Crystal, Space group, System, Functional, Remark, Result, expt.
diamond-cubic germanium, Fd-3m, -, HSEsol, -, calculated energy band gap 0.26 eV, -
Pd4Ni2Ge3, Amm2, -, PET-OMat-S (machine-learned potential), -, enthalpy of formation -0.38 eV atom⁻¹, -
InGaPBi, Pmm2, -, PET-OMat-S (machine-learned potential), -, Voigt–Reuss–Hill shear modulus 15.79 GPa; aggregate Young's modulus Y (VRH) 42.27 GPa, -
Tl3AsSe3, R3m, -, r2SCAN meta-GGA, -, crystal density 7.290 g cm⁻³; avg. NN distance r_NN 2.733 Å; a-axis lattice constant 10.07 Å; cell length c 7.192 Å; average distance from the Se site to the atoms in its nearest-neighbour shell 2.402 Å, "density = 7.83 g/cm³, a = 9.87, c = 7.094 Å (diffraction)"
Zr2Sn3Al3, P-4m2, -, PET-OMAD-S (machine-learned potential), without LO-TO splitting, ω_max(Γ) 265 cm-1, -
Ta4SeS, -, 2D slab, DFT (PBE), -, a-axis lattice constant 3.363 Å; avg. NN distance r_NN 2.677 Å; geometric thickness (center to center of the outermost atoms) 7.112 Å, -
LiV2O4, Fd-3m, -3% uniaxial strain along [001], DFT (PBEsol), -, total magnetic moment per atom 0.36 μ_B/atom, -
Al5P3As2, I-4m2, -, PET-OMat-S+D3(BJ) (machine-learned potential), -, lowest optical phonon frequency at Γ (imaginary shown as negative) 77.44 cm-1, -
Hf2NbTa2C5, Imm2, +0.75% shear strain between [100] and [001], DFT (PBE), -, avg. NN distance r_NN 2.245 Å; shortest C–neighbor distance in the first coordination shell 2.226 Å; maximum distance from C to its first-shell neighbors 2.337 Å, -
TiWSi4, Amm2, +1.6% biaxial strain in the (001) plane, DFT (PBE), -, density of states N(E) averaged over approximately E_F ± 0.2 eV 0.535 states/eV per atom; strain energy 6.198 meV atom⁻¹; half-trace of the in-plane stress tensor (compression negative) 4.680 GPa, -
PdCo3Ge2Si2, Pm, -, DFT (PBE), -, density of states N(E) averaged over approximately E_F ± 0.2 eV 0.422 states/eV per atom, -
platinum monogermanide, I-4m2, -, DFT (PBE), -, density of states N(E) averaged over approximately E_F ± 0.2 eV 0.500 states/eV per atom, -
Li2TiMoO6, P4/mmm, -, PBEsol+U, doubtful: the gap is so narrow that the bands may be crossed or inverted, calculated minimum direct band gap 0.757 eV, -
Ca2HfRuO6, C2/m, on the lattice of Sr2HfRuO6, DFT (PBEsol), -, avg. NN distance r_NN 2.099 Å; avg. NN distance at the Ca site (12 neighbors) 2.839 Å, -
CdZn2Al2O6, R3m, -, SevenNet-0 (machine-learned potential), -, elastic modulus C44 35.43 GPa, -
B1 scandium nitride, -, -, optB88-vdW, -, average volume per atom 11.4 Å^3/atom, volume = 11.39 Å³/atom (diffraction)
W4Ta3, I4mm, -, DFT (PBEsol), -, density of states N(E) averaged over approximately E_F ± 0.2 eV 0.753 states/eV per atom, -
HfMoN2, C2/m, -, vdW-DF-cx, -, density of states N(E) averaged over approximately E_F ± 0.2 eV 0.238 states/eV per atom, -
CdGa2Pb2, Cmmm, -, PBE+D3(BJ), -, density of states N(E) averaged over approximately E_F ± 0.2 eV 0.496 states/eV per atom, -
HfZr2SnO8, C222, -, MACE-MPA-0+D3(BJ) (machine-learned potential), -, Voigt–Reuss–Hill shear modulus 31.93 GPa; aggregate Young's modulus Y (VRH) 89.79 GPa; isotropic Poisson ratio (VRH) 0.406; polycrystalline P-wave velocity 5.877 km/s; v_t (polycrystal) 2.339 km/s; θ_D^el 324.2 K, -
Si3P4, P31c, -, PET-OMat-S (machine-learned potential), -, Voigt–Reuss–Hill shear modulus 34.95 GPa; aggregate Young's modulus Y (VRH) 88.53 GPa; elastic modulus C11 116.5 GPa; elastic modulus C12 41.69 GPa; elastic modulus C13 32.30 GPa; elastic modulus C33 123.3 GPa, -
CuSnO2, -, 2D slab, optB86b-vdW, doubtful, density of states N(E) averaged over approximately E_F ± 0.2 eV 0.250 states/eV per atom, -
SbVTe4, Pmn2_1, -1% biaxial strain in the (001) plane, vdW-DF-C09, -, density of states N(E) averaged over approximately E_F ± 0.4 eV 0.715 states/eV per atom, -
anatase-type tin dioxide, -, -, DFT (PBEsol), -, lowest optical phonon frequency at Γ (imaginary shown as negative) 142.7 cm-1; mean electronic dielectric constant ε_∞ 4.189, SnO2 (P42/mnm): electronic permittivity = 4.1 (approximate value)